First-principles data

Sr3AlO4F in No. 140
functional: WC
calculated widest gap in the density of states around EF: 4.135 eV
calculated HOMO-LUMO energy gap ΔEHL: 4.135 eV

Cd5ZnSe5Te in No. 1, sulfur-on-selenium substitution (S_Se) (site 2 of 5), substituted fraction x = 1/10
functional: vdW-DF3-opt1
calculated widest gap in the density of states around EF: 0.500 eV
calculated HOMO-LUMO energy gap ΔEHL: 0.500 eV

1T-platinum disulfide
functional: HSE06
calculated widest gap in the density of states around EF: 1.195 eV
calculated HOMO-LUMO energy gap ΔEHL: 1.195 eV
observed: band gap 0.7 eV (powder, quoted from Hulliger)

MgAl2GeN4 in No. 6, neutral native germanium interstitial (Ge_i), 32 atoms per supercell
functional: HSE06
calculated widest gap in the density of states around EF: 2.158 eV
calculated HOMO-LUMO energy gap ΔEHL: 2.158 eV

CaSeO4 in Cmce
functional: HSE06
calculated widest gap in the density of states around EF: 6.003 eV
calculated HOMO-LUMO energy gap ΔEHL: 6.003 eV

Li18Th9As16Se2 in No. 160, large pair separation
functional: r2SCAN+D4
calculated widest gap in the density of states around EF: 1.397 eV
calculated HOMO-LUMO energy gap ΔEHL: 0.000 eV

MgZnSe2 (magnesium zinc selenide) in No. 156, neutral zinc vacancy (V_Zn) (site 3 of 3), 36 atoms per supercell
functional: HSE06+D3(BJ)
calculated widest gap in the density of states around EF: 2.124 eV
calculated HOMO-LUMO energy gap ΔEHL: 0.169 eV
total magnetic moment per cell: 2 μB
maximum spin magnetic moment on a single atom: 0.353 μB

ZrNbO4F in No. 17, sulfur-on-oxygen substitution (S_O) (next to 1 Nb), substituted fraction x = 1/16
functional: LDA
calculated widest gap in the density of states around EF: 1.942 eV
calculated HOMO-LUMO energy gap ΔEHL: 1.942 eV

Pb4SSe3 in No. 44, antimony-on-lead substitution (Sb_Pb) (site 2 of 3), substituted fraction x = 1/16
functional: r²SCAN
calculated widest gap in the density of states around EF: 0.541 eV
calculated HOMO-LUMO energy gap ΔEHL: 0.000 eV

Hf2Pt3S7Se3, neutral Pt-on-Hf antisite (next to 1 S and 5 Se) in a sheet, 30-atom cell
functional: HISS+SOC
calculated widest gap in the density of states around EF: 1.964 eV
calculated HOMO-LUMO energy gap ΔEHL: 1.964 eV

CdI2-type SiS2 in P-3m1
functional: r2SCAN+D4
calculated widest gap in the density of states around EF: 1.735 eV
calculated HOMO-LUMO energy gap ΔEHL: 1.735 eV

Sc4GaN5 (scandium gallium nitride) in No. 139
functional: HSEsol
calculated widest gap in the density of states around EF: 1.074 eV
calculated HOMO-LUMO energy gap ΔEHL: 1.074 eV

Cs2Y2S3Te in P3m1, neutral S vacancy (site 1 of 3), 32-atom cell
functional: r2SCAN+D3(BJ)-ATM
calculated widest gap in the density of states around EF: 0.971 eV
calculated HOMO-LUMO energy gap ΔEHL: 0.079 eV

KBC4N4 in No. 88
functional: r²SCAN
calculated widest gap in the density of states around EF: 6.689 eV
calculated HOMO-LUMO energy gap ΔEHL: 6.689 eV

CdHgSeTe in R3m
functional: N12-SX
calculated widest gap in the density of states around EF: 0.261 eV
calculated HOMO-LUMO energy gap ΔEHL: 0.261 eV

Fr2RbBiF6 (francium rubidium bismuth fluoride) in No. 225, neutral antisite rubidium on the francium sublattice (Rb_Fr), 40 atoms per supercell
functional: GGA-PBEsol
calculated widest gap in the density of states around EF: 4.524 eV
calculated HOMO-LUMO energy gap ΔEHL: 4.524 eV